DFT results

crystal & symmetry & system & functional & remark & result & experiment \\
\hline
tetragonal TiWAl6 & #123 & - & GGA-PBEsol & - & V/N 15.1 Å³/atom & - \\
4H-Ge & P63/mmc & - & PET-OMAD-S (machine-learned potential) & - & V/N 22.8 Å³/atom & Ge (Fd-3m): volume = 22.63 Å³/atom (298 K, diffraction) \\
chalcopyrite MgSiN2 & I-42d & +1% uniaxial strain along [001] & MACE-MPA-0+D3(BJ) (machine-learned potential) & - & V/N 10.6 Å³/atom & - \\
rhombohedral PbMgSSe & #160 & - & LDA & - & V/N 28.9 Å³/atom & - \\
Fe3PtPd2 & P4/mmm & - & LAK & - & V/N 14.6 Å³/atom & - \\
GaScN2 & P4/mmm & - & RPBE & - & V/N 11.1 Å³/atom & - \\
orthorhombic BaSrSn2S6 & #44 & - & HSE06@PBE & - & calculated Eg (direct) 0.606 eV & - \\
monoclinic Cu7AuIn4 & #10 & - & r²SCAN+rVV10 & - & N(E) within ~0.4 eV of EF 0.223 states/eV per atom & - \\
monoclinic CsRbI8 & #7 & biaxially strained by +2% in the (001) plane & GGA-PBE & - & strain-induced change in total energy 0.858 meV atom⁻¹; mean in-plane stress (negative in compression) 0.132 GPa & - \\
orthorhombic ZrNbO4 & #18 & - & GGA-PBEsol & doubtful: a missing or small moment may come from starting with too little spin, or none & calculated VBM–CBM gap 0.00 eV & - \\
rhombohedral Hf4Ti3N7 & #166 & uniaxial ε_[0001] = +4.5%, ε⊥ = 0 & r²SCAN & doubtful & strain-induced change in total energy 30.50 meV atom⁻¹ & - \\
TaNb3As2Bi2 & Pmm2 & +4.5% uniaxial strain along [001] & GGA-PBEsol & - & calculated VBM–CBM gap 0.00 eV & - \\